Computed values

compound, space group, case, theory, remark, result, observed
paolovite (SnPd2), -, "substitutional tungsten on the tin site, site fraction 1/8", DFT-PBEsol, -, ΔE_sub 2.85 eV, -
cation-ordered rocksalt trilithium niobate, -, "substitutional aluminum on the niobium site, site fraction 1/4", TASK, -, calculated max. energy gap near E_F 3.967 eV; calculated gap between the highest occupied and lowest unoccupied levels 0.603 eV, -
monoclinic Hg2Cd2SeTeS2, Cm, -, DFT-PBEsol, -, Cd2Hg2SeTe3–Cd2Hg2SeS3 mixing energy (P3m1 endmembers as reference) 8.246 meV per atom, -
orthorhombic BeGeN2, Pna21, "(100) facet, slab thickness = 12.9 Å", DFT-HSE06, -, calculated smallest direct gap 2.761 eV, "bulk BeGeN2 (Pmc21): band gap = 4.9 eV (powder, diffuse reflectance)"
hexagonal lithium niobite, P63/mmc, -, HSEsol, -, calculated max. energy gap near E_F 2.422 eV; calculated gap between the highest occupied and lowest unoccupied levels 2.422 eV, -
tetragonal Al6Ag2Ni3Co, I4mm, -, HISS, -, mean atomic volume 13.1 A^3/atom, -
tetragonal Cu4Pt3, I4/mmm, "(101) facet, slab thickness = 8.2 Å", DFT-r2SCAN, -, DOS within ~0.2 eV of E_F 0.669 states/eV per atom, -
monoclinic Ir3Ru, C2/m, "neutral antisite ruthenium on the iridium sublattice (site 3 of 3), calculated in a cell of 32 atoms", DFT-r2SCAN, -, average outward breathing displacement of the defect's nearest neighbours -0.009 Å; maximum change in position of a host atom 0.010 Å, -
tetragonal hafnium monosulfide, I41md, "(110) facet, slab thickness = 3.6 Å", DFT-PBEsol, -, surface energy per unit area 1.80 J/m², -
monoclinic Cu2RbFrTe2, Cm, -, r2SCAN+rVV10, -, mean atomic volume 33.7 A^3/atom, -
Zn2SeTe, Cm, "neutral Se vacancy (site 1 of 3), 36-atom cell, from the pure elements", DFT-PBEsol, -, defect formation energy 3.38 eV, -
InSe3, P1, "sheet, 1 layer", rVV10, -, cleaving energy 0.37 J/m², -
B11 AgTi, -, "substitutional tungsten on the titanium site, site fraction 1/16", DFT-PBEsol, -, ΔE_sub 1.13 eV, -
tetragonal Sn8IrCa2, P4/mmm, "substitutional strontium on the calcium site, site fraction 1/8", DFT-PBEsol, -, ΔE_sub -0.08 eV, -
rhombohedral AlInAg2Sc4, R-3m, "(10-10) facet, slab thickness = 7.0 Å", DFT-r2SCAN, -, surface energy per unit area 1.43 J/m², -
Sr2CuO2Cl2, I4/mmm, -, DFT-r2SCAN, -, DOS within ~0.4 eV of E_F 0.125 states/eV per atom, -
tetragonal Cr4Mo3, I4/mmm, "(110) facet, slab thickness = 4.2 Å", HISS, -, DOS within ~0.2 eV of E_F 0.853 states/eV per atom, -
PtNiCuAl, Pmmm, "neutral Cu vacancy, 32-atom cell, from the pure elements", DFT-PBEsol, -, defect formation energy 1.57 eV, -
rhombohedral Zn2Cu7Sc3, R-3m, -, MACE-MPA-0 (machine-learned potential), -, arithmetic mean of the Voigt and Reuss shear moduli 39.21 GPa; aggregate Young's modulus Y (VRH) 104.4 GPa; elastic constant C11 157.1 GPa; elastic constant C12 76.64 GPa; elastic constant C13 70.55 GPa; elastic constant C33 178.2 GPa, -
monoclinic GaPdY2, P21/m, "substitutional copper on the palladium site, site fraction 1/8", DFT-HSE06, -, ΔE_sub 1.54 eV, -
monoclinic ZnPt4Mg3, C2/m, "substitutional indium on the magnesium site (next to 8 Pt and 4 Zn), site fraction 1/12", r2SCAN+rVV10+SOC, doubtful: it includes the strain energy of another functional's geometry, ΔE_sub 0.72 eV, -
monoclinic Hg4CdZn3Te8, Cm, -, PET-OMAD-S (machine-learned potential), -, mean atomic volume 32.0 A^3/atom, -
YCuAl, P31m, "Pb substituting for Al, 1 in 9", DFT-HSE06, -, ΔE_sub 0.18 eV, -
monoclinic In5RbS8, C2/m, "substitutional iodine on the sulfur site (site 4 of 4), site fraction 1/16", r2SCAN+SOC, -, calculated max. energy gap near E_F 1.723 eV; calculated gap between the highest occupied and lowest unoccupied levels 0.000 eV, -